First-principles data

At the HSE06@PBE level, the (11-20) surface of α-LiGaO2 [R-3m] (4.4 Å film) shows a calculated minimum vertical band gap of 3.711 eV. In experiments on bulk LiGaO2 (Pna21), the band gap is 5.6 eV (powder, optical band gap).
At the PBEsol level, the (11-20) surface of WC-type NbN [P-6m2] (5.9 Å film) shows a density of states within about 0.2 eV of the Fermi energy of 0.624 states/eV per atom.
At the SevenNet-l3i5 (machine-learned potential) level, GaCuSSe [Cc, monoclinic] shows a B0 of 67 GPa.
According to PBEsol, an Ir2Co(0001) slab [P-3m1, trigonal] (12.7-Å-thick slab) (remark: doubtful) has a net magnetic moment μ of 0.61 μ_B/atom.
According to PBE, In replacing Al in B2 AlNi [Pm-3m, cubic] (substitution level 1/16) has a substitution energy of 1.60 eV.
According to PBE, a nanosheet of Sn2TiZrSe8 [P2/m, monoclinic] (layer number N = 1) has a density of states within about 0.2 eV of the Fermi energy of 0.223 states/eV per atom.
At the LDA level, a PbInTe2(110) slab [P4/mmm, tetragonal] (6.3-Å-thick slab) (remark: doubtful: it includes the strain energy of another functional's geometry) shows a surface energy σ of 0.28 J/m^2.
According to r2SCAN, a NbS(11-20) slab [P-6m2, hexagonal] (4.9-Å-thick slab) has a work function φ of 3.93 eV.
According to PBE, the (001) surface plane of karrooite (Ti2MgO5) (10.1-Å-thick slab) has a calculated minimum vertical band gap of 2.587 eV. As measured, bulk Ti2MgO5 (pseudobrookite, Cmcm) has a band gap of 3.4 eV.
At the HSE06@PBE level, the (11-20) surface of Cs2O [R-3m] (8.5 Å film) shows an E_vac − E_VBM of 3.13 eV.
According to optB88-vdW, a nanosheet of W3Se4S2 has an E_form of -0.64 eV per atom.
According to PBEsol+D3(BJ), C14 Mg2Ca (remark: doubtful: it includes the strain energy of another functional's geometry) has an E_form of -0.11 eV per atom. In the lab, it shows a formation enthalpy of -42 kJ/mol, or -0.145 eV/atom (C14 Laves).
According to PBE+D3, a ZnK4P2(11-20) slab [R-3m, rhombohedral] (14.2-Å-thick slab) has an E_vac − E_VBM of 2.77 eV.
According to PBE+D3(BJ), a nanosheet of α-TiCl3 (layer number N = 1) has an E_form of -1.66 eV per atom.
At the PBE level, the (100) surface of Pd2GeSi [Pmn21] (5.2 Å film) shows a work function φ of 4.59 eV.
At the WC level, a PtSrSi(001) slab [P2_13, cubic] (12.9-Å-thick slab) shows a work function φ of 2.99 eV.
At the PBE+D3(BJ) level, the (11-20) surface of AlBiO3 [R-3] (7.6 Å film) (remark: doubtful: it includes the strain energy of another functional's geometry) shows a surface energy σ of 1.01 J/m^2.
According to SevenNet-0 (machine-learned potential), a neutral Pt vacancy (next to 4 Ge and 4 Ti) in Ti2Pt2SiGe [P-4m2] (24-atom cell, from the pure elements) has an E_form of 2.37 eV.
At the LDA level, HfCd2GeO6 [R3, rhombohedral] (remark: doubtful: it includes the strain energy of another functional's geometry) shows an E_form of -2.42 eV per atom.
According to PBE+D3(BJ), a neutral vacancy on the Ti sublattice (next to 6 Se) in TiSeS [P-3m1, trigonal] (calculated in a cell of 24 atoms) has an avg. 1NN radial relaxation around the defect (+ outward, − inward) of -0.049 Å and a largest displacement magnitude among host-lattice atoms of 0.056 Å.
According to PBEsol, Ta2ZrC3 [P-3m1, trigonal] has a density of states within about 0.2 eV of the Fermi energy of 0.287 states/eV per atom.
According to rev-vdW-DF2, a nanosheet of MoSSe [P3m1, trigonal] (thickness of 4 layers) (remark: doubtful: the gap is so narrow that the bands may be crossed or inverted) has a calculated minimum vertical band gap of 0.515 eV.
At the PBE level, ReW2O9 [P-3m1, trigonal] shows a density of states within about 0.4 eV of the Fermi energy of 0.136 states/eV per atom.
According to PBEsol, AgMo2KC2 [P-6m2, hexagonal] has a density of states within about 0.4 eV of the Fermi energy of 0.688 states/eV per atom.